formula	symmetry	case	method	remark	highest optical phonon frequency at Γ [cm^-1]	experiment
alpha-cristobalite-like CO2	P4_12_12, #92	(001)-plane biaxial strain: -2.4%	GGA-PBEsol	without LO-TO splitting	1251	CO2 (alpha-CO2 (cubic), Pa-3): highest zone-centre phonon 2344 cm⁻¹ (film, 65 K, infrared transmission spectroscopy)